Computed values

We ran DFT-PBEsol on CdSnS in P3m1 (under biaxial strain of +2.4% in the (0001) plane) and found that its N(E) within ~0.2 eV of E_F is 0.328 states/eV per atom, its average v_F is 7.167 10⁵ m/s, its E_strained − E_unstrained is 4.117 meV/atom and its direction-averaged in-plane stress σ_ip (positive for tension) is 1.176 GPa. We ran rev-vdW-DF2 on Mo3WSe8 in P-6m2 and found that its ΔH_f is -0.65 eV atom⁻¹. We ran DFT-PBEsol on Cu2HgGeSeTe3 in Cm (under biaxial strain of -1.2% in the (001) plane) and found that its theoretical band gap is 0.00 eV. When Sr2HfPtO6 in C2/m (under 10 GPa) is calculated with DFT-HSE06, the m_e* is 0.46 m_e. When Ca2Zn4S5Te in P3 is calculated with PET-OMAD-S (machine-learned potential), the G_VRH is 13.89 GPa, the isotropic Young's modulus in the Voigt–Reuss–Hill (VRH) scheme is 38.35 GPa, the elastic constant C11 is 75.62 GPa, the elastic constant C12 is 46.90 GPa, the elastic constant C13 is 39.59 GPa and the elastic constant C33 is 76.54 GPa. We ran DFT-PBEsol on MgZn3Se4 in P-4m2 and found that its bulk modulus is 60 GPa. We ran DFT-HSE06 on 4H-zinc sulfide (remark: doubtful: the cell may not be fully relaxed) and found that its volume per atom is 19.8 Å^3/atom. Measurements on it find a volume of 19.81 Å³/atom (4-layer polytype, diffraction). When SiGeO4 in P21/c is calculated with DFT-r2SCAN, the theoretical E_g^dir is 3.897 eV. We ran SevenNet-l3i5 (machine-learned potential) on Ti4CrCN4 in I4mm and found that its elastic constant C44 is 104.8 GPa, its Poisson's ratio (Voigt–Reuss–Hill average) is 0.302, its polycrystalline longitudinal elastic wave velocity v_l is 8.880 km s⁻¹, its transverse elastic wave velocity in the polycrystal is 4.726 km s⁻¹ and its Debye temperature derived from elastic moduli is 739.2 K. We ran optB88-vdW on AgAuS in Ima2 (P1 order with 50% unlike pairs) (remark: doubtful: it includes the strain energy of another functional's geometry) and found that its energy relative to the P21/m ordering is 17.50 meV/atom. We ran DFT-HSE06 on Hf3NbSe7Te in P3m1 and found that its theoretical band gap is 0.00 eV. When NaHoS2 in R-3m is calculated with TASK (remark: not the ground state), the total magnetic moment per atom is 1.00 Bohr magnetons per atom.